ordered In0.375Ga0.625Se0.5S0.5 in #156, Te incorporated on the Se sublattice (site 2 of 4), 1/12 substitution by M06-2X → calculated widest gap near the Fermi level 4.086 eV, calculated gap between filled and empty levels 4.086 eV
CaPd6Bi in P4/mmm, Sc substituting for Ca, 1 in 4 by DFT-PBEsol → substitution energy -1.53 eV
(10-10)-oriented EuHgPb surface in #186, t_film = 4.3 Å by PBEsol+SOC → largest spin moment on one atom 6.637 μB, largest orbital moment on one atom, in size 0.229 μB
(001)-oriented MnGaGe surface in #139, t_film = 5.7 Å by DFT-r2SCAN → density of states within about 0.2 eV of the Fermi level 0.385 states/eV per atom, spin polarisation near the Fermi level 38.19 %, largest spin moment on one atom 3.689 μB
(100)-oriented ScZrTaO6 surface in #102, t_film = 9.6 Å by DFT (LDA) → calculated band gap 3.50 eV
Cs2ZrO3 in #63, neutral missing O atom (6-fold site), 36-site supercell by DD-RSH-CAM → calculated widest gap near the Fermi level 4.222 eV, calculated gap between filled and empty levels 2.910 eV
(0001)-oriented Pd3Zn2Al2 surface in #166, t_film = 13.6 Å by optB86b-vdW → work function 4.39 eV
ordered In0.5Al0.5P in #8 by DFT-HSE06 → calculated widest gap near the Fermi level 2.209 eV, calculated gap between filled and empty levels 2.209 eV; vs measured: In0.5Al0.5P (alloy, F-43m): smallest direct gap = 2.69 eV (film, 5 K)